Compound & Space group & System & Theory & Remark & ω$_{max}$(Γ) [1/cm] & experiment \\
\hline
TiVCSi & P$\bar{3}$m1, no. 164 & - & PET-OMAD-S (machine-learned potential) & without LO-TO splitting & 687 & - \\
YAuTe$_2$ & R$\bar{3}$m, no. 166 & - & DFT (PBEsol) & without LO-TO splitting & 144 & - \\
CO2 & R-3c & - & BLYP+D3 & without LO-TO splitting & 2291 & CO2 (alpha-CO2 (cubic), Pa-3): highest zone-centre phonon = 2344 cm⁻¹ (film, 65 K, infrared transmission spectroscopy) \\
BeCdSe$_2$ & I$\bar{4}$2d, no. 122 & - & PET-MAD-S 1.6 (machine-learned potential) & without LO-TO splitting & 496 & - \\
beta-indium monoselenide & P6$_3$/mmc, no. 194 & +2% axial strain along [0001] at fixed cross-section & PET-MAD-S 1.6+D3(BJ) (machine-learned potential) & without LO-TO splitting & 232 & unstrained InSe (P63/mmc): highest zone-centre phonon = 227 cm⁻¹ (micro-Raman at room temperature) \\
copper indium diselenide & R$\bar{3}$m, no. 166 & - & DFT (PBEsol) & without LO-TO splitting & 164 & CuInSe2 (I-42d): highest zone-centre phonon = 212 cm⁻¹ (unpolarised far-infrared reflectivity) \\
MnIr$_2$Zn & P4/mmm, no. 123 & - & MACE-MPA-0 (machine-learned potential) & not the ground state; without LO-TO splitting & 257 & - \\
BaAl2ZrO6 & P4/mmm & - & MACE-MPA-0 (machine-learned potential) & without LO-TO splitting & 831 & - \\
TiRu6Al5 & Cmmm & - & PET-OMat-S (machine-learned potential) & without LO-TO splitting & 330 & - \\
Ti$_2$WAl$_2$ & P4/mbm, no. 127 & - & PET-MAD-S 1.6 (machine-learned potential) & without LO-TO splitting & 505 & - \\
W$_4$Mn$_3$ & R$\bar{3}$m, no. 166 & - & SevenNet-0 (machine-learned potential) & without LO-TO splitting & 197 & - \\
Cd3PbSe2Te2 & Fmm2 & - & PET-OMat-S (machine-learned potential) & without LO-TO splitting & 164 & - \\
Rb$_5$RhSeO$_2$ & P4/mmm, no. 123 & - & DFT (PBEsol) & without LO-TO splitting & 688 & - \\
MnIr$_4$Al$_5$ & P4/mmm, no. 123 & - & SevenNet-0 (machine-learned potential) & without LO-TO splitting & 388 & - \\
C$_8$H$_{16}$N$_2$O$_8$S$_2$ & P$\bar{1}$, no. 2 & at 4 GPa & SevenNet-0+D3(BJ) (machine-learned potential) & doubtful: it relaxed to a cell whose proportions differ from the given one's by over 8%; without LO-TO splitting & 3224 & - \\
Hg$_2$TeS & P4/mmm, no. 123 & - & PET-OMat-S (machine-learned potential) & without LO-TO splitting & 154 & - \\